Calculated properties

| formula | symmetry | case | method | remark | result | experimental value |
|---|---|---|---|---|---|---|
| Al₆Pt₃Co | P3m1 | +2.4% biaxial strain in the (0001) plane | GGA-PBEsol | - | density of states within about 0.2 eV of the Fermi level 0.345 states/eV per atom; energy relative to the unstrained cell 15.55 meV/atom; mean in-plane stress, positive in tension 6.460 GPa | - |
| AlCr₃N | Pm-3m | on the lattice of Cr3GaN | GGA-PBEsol | - | density of states within about 0.2 eV of the Fermi level 1.069 states/eV per atom; shear modulus (Hill average) 119.3 GPa; Young's modulus (Hill average) 310.8 GPa; elastic constant C11 507.4 GPa; elastic constant C12 139.9 GPa; elastic constant C44 88.72 GPa | - |
| Ga₄NiFeLa₂ | Amm2 | +3.6% biaxial strain in the (001) plane, other dimensions held | GGA-PBE | - | density of states within about 0.2 eV of the Fermi level 0.753 states/eV per atom; spin polarisation near the Fermi level -3.14 %; largest spin moment on one atom 2.176 μB; energy relative to the unstrained cell 24.60 meV/atom; mean in-plane stress, positive in tension 5.202 GPa | - |
| 4H-Cu | P63/mmc | - | GGA-PBEsol | - | density of states within about 0.2 eV of the Fermi level 0.307 states/eV per atom; mean Fermi velocity 9.797 10⁵ m/s | - |
| In₃PdNi₂ | Cmmm | at 6 GPa | WC | - | density of states within about 0.2 eV of the Fermi level 0.478 states/eV per atom | - |
| AlCuTi₂ | P4/mmm | on the lattice of Pt2CuAl | r²SCAN | - | density of states within about 0.2 eV of the Fermi level 1.014 states/eV per atom; mean Fermi velocity 2.480 10⁵ m/s | - |
| FeBaO₃ | P6₃/mmc | - | r²SCAN | - | density of states within about 0.2 eV of the Fermi level 0.293 states/eV per atom; spin polarisation near the Fermi level -100 %; largest spin moment on one atom 1.733 μB | - |
| ordered NiGe₀.₂₅Si₀.₇₅ | R3 | +3% biaxial strain in the (0001) plane, other dimensions held | GGA-PBEsol | doubtful | density of states within about 0.2 eV of the Fermi level 0.371 states/eV per atom; energy relative to the unstrained cell 24.48 meV/atom | - |
| LiSr | Pm-3m | - | LDA (VWN) | - | density of states within about 0.2 eV of the Fermi level 1.017 states/eV per atom; mean Fermi velocity 4.909 10⁵ m/s | - |
| Si3C | P-4m2 | +3.6% biaxial strain in the (001) plane | LDA | - | density of states within about 0.2 eV of the Fermi level 0.084 states/eV per atom; mean in-plane stress, positive in tension 7.442 GPa | - |
| SnAgFeSb | Pmn2₁ | - | r²SCAN | - | density of states within about 0.2 eV of the Fermi level 0.539 states/eV per atom; spin polarisation near the Fermi level -26.43 %; largest spin moment on one atom 2.742 μB | - |
| Al₂ZnNiZr₂ | C2/m | -3% biaxial strain in the (001) plane, other dimensions held | optB88-vdW | - | density of states within about 0.2 eV of the Fermi level 0.682 states/eV per atom | - |
| CoFeB₂ | Amm2 | +1% uniaxial strain along [100] | LDA | - | density of states within about 0.2 eV of the Fermi level 0.685 states/eV per atom; mean Fermi velocity 1.967 10⁵ m/s; spin polarisation near the Fermi level -33.93 %; largest spin moment on one atom 0.813 μB | - |
| AgZrGe | I4/mmm | -0.5% uniaxial strain along [110] | GGA-PBE | - | density of states within about 0.2 eV of the Fermi level 0.284 states/eV per atom | - |
| HfZrCN | R3m | +2% biaxial strain in the (0001) plane | PW91 | - | density of states within about 0.2 eV of the Fermi level 0.249 states/eV per atom; mean Fermi velocity 8.210 10⁵ m/s | - |
| CuBiTeSe | Pmc21 | +3% biaxial strain in the (100) plane | GGA-PBE | doubtful | density of states within about 0.2 eV of the Fermi level 0.095 states/eV per atom | - |
| Co₂CaGe₂ | I4/mmm | - | GGA-PBEsol | - | density of states within about 0.2 eV of the Fermi level 0.450 states/eV per atom; Drude plasma energy (mean over directions) 3.768 eV; Drude plasma energy (in the basal plane) 3.327 eV; Drude plasma energy (along c) 4.522 eV; resistivity times mean free path, ρλ (mean over directions) 16.68 10⁻¹⁶ Ω m²; resistivity times mean free path, ρλ (in the basal plane) 19.17 10⁻¹⁶ Ω m² | - |
| PtBeS₃ | Cmcm | at 4 GPa | GGA-PBE | doubtful | density of states within about 0.2 eV of the Fermi level 0.089 states/eV per atom | - |
| CsCl-type InSb | - | - | PW91 | - | density of states within about 0.2 eV of the Fermi level 0.579 states/eV per atom | - |
| NiCu2AuSn2 | I4mm | on the lattice of AgCu2AuSn2 | GGA-PBE | - | density of states within about 0.2 eV of the Fermi level 0.514 states/eV per atom | - |
| PtSnSe₄ | P-3m1 | -1.5% biaxial strain in the (0001) plane | r²SCAN | - | density of states within about 0.2 eV of the Fermi level 0.080 states/eV per atom | - |
| Cd₂Si₂P₃I₃ | Cm | - | rev-vdW-DF2 | - | density of states within about 0.2 eV of the Fermi level 0.220 states/eV per atom | - |
| HfNb | R-3m | on the lattice of TiNb | LDA | - | density of states within about 0.2 eV of the Fermi level 1.301 states/eV per atom; mean Fermi velocity 5.414 10⁵ m/s | - |
| Co₂LaC₂ | I4/mmm | - | r²SCAN | - | density of states within about 0.2 eV of the Fermi level 0.458 states/eV per atom | - |
| Ti₂CN | P-3m1 | +1.5% uniaxial strain along [0001] | LDA | - | density of states within about 0.2 eV of the Fermi level 0.409 states/eV per atom; mean Fermi velocity 3.801 10⁵ m/s | - |
| Ni₃CoSiGe₃ | Pm | - | AM05 | - | density of states within about 0.2 eV of the Fermi level 0.298 states/eV per atom | - |
| FeNi | Pm-3m | - | r²SCAN | - | density of states within about 0.2 eV of the Fermi level 1.203 states/eV per atom; mean Fermi velocity 3.377 10⁵ m/s; spin polarisation near the Fermi level -78.32 %; largest spin moment on one atom 2.985 μB | FeNi (alloy, Fm-3m): ordered moment = 2.6 μB (for Fe, neutron diffuse scattering) |
| SnInAg | F-43m | - | LDA | - | density of states within about 0.2 eV of the Fermi level 0.316 states/eV per atom; mean Fermi velocity 9.659 10⁵ m/s | - |
| VMoN₂ | P4/mmm | - | GGA-PBEsol | - | density of states within about 0.2 eV of the Fermi level 0.808 states/eV per atom; mean Fermi velocity 3.950 10⁵ m/s | - |
| ordered CrP₀.₅As₀.₅ | P-6m2 | - | optB88-vdW | - | density of states within about 0.2 eV of the Fermi level 0.626 states/eV per atom; spin polarisation near the Fermi level 24.13 %; largest spin moment on one atom 2.255 μB | - |
| In₂Sn₂Ni₃ | C2/m | - | GGA-PBEsol | - | density of states within about 0.2 eV of the Fermi level 0.447 states/eV per atom | - |
| GaTaCGe | P3m1 | - | GGA-PBE | - | density of states within about 0.2 eV of the Fermi level 0.422 states/eV per atom | - |